TaSbO<sub>5</sub> in I4mm (pressurized to 10 GPa) was studied in LAK, where its effective mass of electrons equals 0.90 mₑ.

Within GGA-PBE, CrTiN in P3m1 (remark: doubtful: the average over energy may be far from the value at the Fermi level itself, and can even change the other way) is found to have a DOS within ~0.2 eV of E<sub>F</sub> of 0.456 states/eV per atom.

ordered Zr<sub>0.5</sub>Ti<sub>0.5</sub>O<sub>2</sub> in Pmma (under biaxial strain of -4.5% in the (001) plane) was studied in GGA-PBE, where its E<sub>strain</sub> equals 42.07 meV per atom and its average in-plane stress (σ<sub>xx</sub> + σ<sub>yy</sub>)/2 (tensile > 0) equals -11.33 GPa.

rock-salt hafnium nitride in Fm-3m was studied in GGA-PBE (remark: without LO-TO splitting), where its highest optical phonon frequency at Γ equals 470 cm⁻¹.

Within PET-OMAD-S (machine-learned potential), Na3HF2 in C2/m is found to have a V/N of 12.9 A^3/atom.

Within HSE06@PBE, a sheet of Zr2S3Se is found to have an EA of 4.85 eV.

AlCu<sub>2</sub>Ru in P4/mmm was studied in DFT-LDA, where its calculated band gap equals 0.00 eV.

ordered AlP<sub>0.5</sub>As<sub>0.5</sub> in R3m was studied in GGA-PBEsol, where its harmonic mean of the directional hole effective masses equals 0.282 mₑ and its E − E(Cm) equals 0.87 meV per atom.

Within GGA-PBE, YNi4B4 in P42/nmc is found to have a heat of formation of -0.44 eV per atom.

In experiments on GaAs (F-43m), the highest zone-centre phonon is 269.1 cm⁻¹ (polycrystal, 295 K, micro-Raman). cubic gallium arsenide was studied in GGA-PBE (remark: without LO-TO splitting), where its highest optical phonon frequency at Γ equals 251 cm⁻¹.

Within MACE-MPA-0 (machine-learned potential), SnGe<sub>2</sub> in C2/m (+3% biaxial (001) strain at constant perpendicular cell length) is found to have an E<sub>strain</sub> of 15.84 meV per atom and an average in-plane stress (σ<sub>xx</sub> + σ<sub>yy</sub>)/2 (tensile > 0) of 2.855 GPa.

Within GGA-PBEsol, GaInO<sub>3</sub> in R32 (under biaxial strain of +1% in the (0001) plane) is found to have a strain perpendicular to the (0001) plane of -0.926 %.

Measurements on ZrC (Fm-3m) find a density of 6730 kg/m³. Within GGA-PBE, zinc-blende zirconium carbide in F-43m is found to have a volumetric mass density of 5.197 g/cm3, an average nearest-neighbor distance of 2.204 Å, a lattice parameter along the a axis of 5.091 Å and a shortest Zr–X distance (X any atom) of 2.204 Å.

Within GGA-PBEsol, NiRu<sub>3</sub> in Pmmm (+2% biaxial (001) strain at constant perpendicular cell length) is found to have an average nearest-neighbor distance of 2.555 Å, a minimum distance from Ni to its nearest neighbors of 2.592 Å and a distance from nickel to the furthest atom in its first coordination sphere of 2.694 Å.

Within GGA-PBE, CdMgGe<sub>2</sub>O<sub>6</sub> in R3 is found to have a volumetric mass density of 5.746 g/cm3, an average nearest-neighbor distance of 1.952 Å, a lattice parameter along the a axis of 5.113 Å, a length of lattice vector c of 14.47 Å and an avg. NN distance at the Ge site (6 neighbors) of 1.940 Å.

Experiment gives unstrained Al2O3 (R-3c) a band gap of 8.8 eV. kappa-aluminum oxide (under biaxial strain of +2% in the (001) plane) was studied in HSE06 hybrid DFT, where its calculated E<sub>g</sub>^dir equals 6.597 eV.

Ga<sub>2</sub>Fe<sub>15</sub>Y<sub>2</sub> in R-3m was studied in GGA-PBE, where its V/N equals 13.3 A^3/atom.

MoZrSiGe in P4/mmm was studied in PET-OMAD-S (machine-learned potential), where its heat of formation equals -0.37 eV per atom.

Within GFN1-xTB (tight binding), MoW<sub>2</sub>S<sub>9</sub> in Cmmm (pressurized to 1.5 GPa) is found to have a V/N of 27.0 A^3/atom.

Within GGA-PBEsol, NiPdGe<sub>2</sub> in Pmc2<sub>1</sub> (under biaxial strain of -1.5% in the (001) plane) is found to have a DOS within ~0.2 eV of E<sub>F</sub> of 0.297 states/eV per atom, an E<sub>strain</sub> of 3.684 meV per atom and an average in-plane stress (σ<sub>xx</sub> + σ<sub>yy</sub>)/2 (tensile > 0) of -2.381 GPa.

AlB<sub>5</sub>N<sub>6</sub> in Amm2 was studied in LAK, where its effective mass of electrons equals 0.67 mₑ.

Ca5OTe4 in I4/mmm was studied in GGA-PBEsol, where its effective mass of electrons equals 0.44 mₑ.

Within GGA-PBE, In<sub>2</sub>NAs in Pmn2<sub>1</sub> (under biaxial strain of +2.4% in the (001) plane) is found to have a V/N of 22.3 A^3/atom.

Ni<sub>2</sub>PdZrSi<sub>4</sub> in Pm (under biaxial strain of +4.5% in the (001) plane) was studied in GGA-PBEsol, where its DOS within ~0.4 eV of E<sub>F</sub> equals 0.438 states/eV per atom, its E<sub>strain</sub> equals 18.46 meV per atom and its average in-plane stress (σ<sub>xx</sub> + σ<sub>yy</sub>)/2 (tensile > 0) equals 5.183 GPa.